1. SrTa$_{3}$O$_{4}$ (Ama2, No. 40): DFT-r2SCAN volume 14 Å^3/atom
2. AgV$_{2}$O$_{5}$ (P2$_{1}$/c, No. 14): r²SCAN+U volume 12 Å^3/atom
3. Y$_{2}$Zn$_{2}$O$_{5}$ (Fdd2, No. 43): DFT-r2SCAN volume 13 Å^3/atom
4. RuSF2 (P21): r²SCAN+rVV10 volume 15 Å^3/atom
5. Mn4Fe3S7 (Pmmn): DFT-PBEsol volume 17 Å^3/atom
6. Y$_{3}$AlSb$_{4}$ (P3m1, No. 156), no spin: r²SCAN+rVV10 volume 30 Å^3/atom
7. Ag$_{2}$ScCl$_{7}$ (P4/mmm, No. 123): r²SCAN+rVV10 volume 27 Å^3/atom
8. HfMnGe (P$\bar{6}$2m, No. 189): DFT-r2SCAN volume 17 Å^3/atom
9. W4Tc (R-3m): DFT-r2SCAN volume 16 Å^3/atom
10. Te$_{8}$O$_{17}$F$_{15}$ (P$\bar{1}$, No. 2): DFT-HSE06 volume 15 Å^3/atom
11. YNbF6 (R3): DFT-r2SCAN volume 13 Å^3/atom
12. Fe$_{4}$N (P$\bar{4}$m2, No. 115): DFT-r2SCAN volume 11 Å^3/atom; vs experimental value: Fe4N (P-43m): volume 10.89 Å³/atom (diffraction)
13. CaBi$_{2}$ZrS$_{6}$ (R$\bar{3}$m, No. 166): DFT-r2SCAN volume 26 Å^3/atom
14. Nb$_{5}$N$_{2}$ (P$\bar{1}$, No. 2): DFT-r2SCAN volume 14 Å^3/atom
15. BiTiO$_{3}$ (Ima2, No. 46): r²SCAN+U+rVV10 volume 13 Å^3/atom
16. TaOsC (P4/nmm): DFT-r2SCAN volume 12 Å^3/atom
17. Cu2MnTiO6 (P1): r²SCAN+U volume 10 Å^3/atom
18. CuZn$_{3}$O$_{3}$ (P3m1, No. 156): DFT-r2SCAN volume 12 Å^3/atom
19. LaAu$_{2}$InO$_{4}$ (P$\bar{1}$, No. 2): DFT-r2SCAN volume 16 Å^3/atom
20. SrTiO$_{2}$(TeO$_{3}$) (P2$_{1}$/c, No. 14): DFT-r2SCAN volume 14 Å^3/atom
21. FeNi2Al3 (P-3m1): DFT-r2SCAN volume 12 Å^3/atom
22. TiCoZnSb$_{2}$ (Pm, No. 6): r²SCAN+rVV10 volume 20 Å^3/atom
23. Th$_{4}$AuAs$_{3}$ (I4/mmm, No. 139): r²SCAN+rVV10 volume 27 Å^3/atom
24. FeIn$_{2}$Se$_{3}$S (P4$_{1}$, No. 76): HSE06+D3 volume 23 Å^3/atom
25. Be2AlPN4 (I-42m): r²SCANh volume 8 Å^3/atom
26. Ti$_{2}$WO$_{7}$ (P2$_{1}$, No. 4): r²SCAN+rVV10 volume 11 Å^3/atom
27. Pb$_{5}$Ti$_{6}$GeO$_{18}$ (P4mm, No. 99): r²SCAN+rVV10 volume 13 Å^3/atom
28. Cu2SnTaTe5 (P-4): r²SCAN+rVV10 volume 29 Å^3/atom
29. Ga$_{2}$CrO$_{5}$ (Pnnm, No. 58): r²SCAN+U volume 12 Å^3/atom
30. La$_{2}$Fe$_{3}$CoGe$_{4}$ (C222, No. 21): DFT-r2SCAN volume 18 Å^3/atom
31. RhBF$_{6}$ (P$\bar{1}$, No. 2): DFT-r2SCAN volume 14 Å^3/atom
32. Mg$_{2}$PtAu (Fm$\bar{3}$m, No. 225): DFT-r2SCAN volume 16 Å^3/atom